Simulation summary

TiS2 (P42/nmc), at 4 GPa by DFT-PBE -> calculated E_gap 0.00 eV; vs experiment: TiS2 (CdI2 type, P-3m1) at ambient pressure: band gap = 0.3 eV (single crystal)
TiSnSi2O8 (P3), P3 order with 50% unlike pairs by DFT-r2SCAN -> calculated E_gap 3.89 eV
Nb5MoN6 (#187), biaxial ε_∥ = +1.6%, (0001) plane by DFT-PBEsol -> calculated E_gap 0.00 eV
ZrSiO4 (#65), under 6 GPa pressure by DFT-PBEsol -> calculated E_gap 1.47 eV; vs experiment: ZrSiO4 (I41/amd) at ambient pressure: band gap = 7.1 eV (estimate from synchrotron-excited luminescence spectra)
MoZr2Se6 (#12) by DFT-r2SCAN (remark: not the ground state) -> calculated E_gap 0.00 eV
Al2NP (#160), -2.25% [0001] uniaxial strain by PBE0 -> calculated E_gap 1.16 eV
Sb2SeTe2 (#12) by DFT (LDA) -> calculated E_gap 0.00 eV; vs experiment: Sb2SeTe2 (alloy, R-3m): band gap = 0.42 eV (98 K, FTIR)
CsAlSiO4 (#30) by DFT-HSE06 -> calculated E_gap 5.47 eV
GaAlN2 (C2/m) by HSEsol -> calculated E_gap 3.09 eV
α-B (#166), under uniaxial strain of +1.5% in the [1-100] direction, other dimensions fixed by GLLB-SC -> calculated E_gap 2.04 eV; vs experiment: unstrained B (phase not stated): band gap = 1.56 eV (indirect, extrapolated to 0 K, optical absorption)
ordered Mg0.5Zn0.5O (#115), under 15 GPa pressure by HSEsol -> calculated E_gap 3.91 eV; vs experiment: Mg0.5Zn0.5O (alloy, P63mc): band gap = 4.5 eV (film)
ordered Ge0.5Si0.5O2 (#65), lattice parameters set to SnSiO4 values by HSE06@PBE -> calculated E_gap 2.89 eV